DFT results

According to PBEsol, Au3Ag3Sb2 [P-6m2] has a volume of 19 Å³ per atom.
According to MACE-MPA-0 (machine-learned potential), Pb$_2$HfTiO$_6$ (lead hafnium titanium oxide) [#123] (under 10 GPa pressure) has a volume of 13 Å³ per atom.
According to MACE-MPA-0 (machine-learned potential), SnC$_3$Si [#160] (under 12 GPa pressure) has a volume of 11 Å³ per atom.
According to PBE, zinc-blende tin carbide has a volume of 16 Å³ per atom.
At the PBEsol level, Zn2SnHfO6 [R3] shows a volume of 11 Å³ per atom.
According to PBEsol, Pb$_2$NbSnO$_6$ (lead niobium tin oxide) [#123] has a volume of 14 Å³ per atom.
According to PBEsol, Sc$_3$AlO$_6$ (scandium aluminum oxide) [#146] has a volume of 11 Å³ per atom.
According to SevenNet-l3i5 (machine-learned potential), VCo$_2$NiSi$_2$ (vanadium cobalt nickel silicide) [#31] (under 4 GPa pressure) has a volume of 11 Å³ per atom.
According to rVV10, Sn$_2$SSe [#31] (under 1.5 GPa pressure) has a volume of 26 Å³ per atom.
At the PET-MAD-S 1.6 (machine-learned potential) level, Sn$_4$S$_5$Se$_2$Te [#8] shows a volume of 26 Å³ per atom.
According to LDA, 1T-tin(IV) selenide [#164] (under 1 GPa pressure) has a volume of 24 Å³ per atom. In experiments on SnSe2 (P-3m1) at ambient pressure, the volume is 25.74 Å³/atom (diffraction).
At the PBE level, Co7GeSi [P3m1] (at 3 GPa) shows a volume of 11 Å³ per atom.
According to PBE+U, CdCoTa$_2$O$_7$ (cadmium cobalt tantalum oxide) [#46] has a volume of 13 Å³ per atom.
At the PET-OMat-S (machine-learned potential) level, K$_2$LuAgI$_6$ (potassium lutetium silver iodide) [#225] shows a volume of 43 Å³ per atom.
According to PBEsol, NaTlCl$_3$ (sodium thallium chloride) [#225] has a volume of 33 Å³ per atom.
At the r²SCAN level, Sc$_2$Ga$_2$As$_3$N [#139] shows a volume of 18 Å³ per atom.